GGA-PBEsol predicts that PbGeSi3 (space group C2/m, #12) has a volume of 24 Å³/atom. GGA-PBEsol gives Ti3Co5Al4 (space group Pmm2, #25) a volume of 13 Å³/atom. vdW-DF-C09 predicts that VRh3 (space group Pm-3m) (+1.6% biaxial strain in the (001) plane) has a volume of 14 Å³/atom. In the lab, unstrained VRh3 (Pm-3m) shows a volume of 13.55 Å³/atom (diffraction). r2SCAN meta-GGA predicts that Hf2Ga2C (space group R-3m) has a volume of 17 Å³/atom. vdW-DF3-opt1 predicts that Br (space group C2/m) has a volume of 31 Å³/atom. In experiments on Br (Cmce), the volume is 32.25 Å³/atom (80 K, diffraction). PET-OMAD-S (machine-learned potential) predicts that GeHfO3 (space group Pm-3m, #221) (at 12 GPa) has a volume of 13 Å³/atom. r2SCAN+rVV10 gives CoNi2Ga (space group P4/mmm, #123) a volume of 11 Å³/atom. r2SCAN meta-GGA predicts that Mg3Zn3S5Se (space group P1) (-1.2% uniaxial strain along [100]) has a volume of 21 Å³/atom.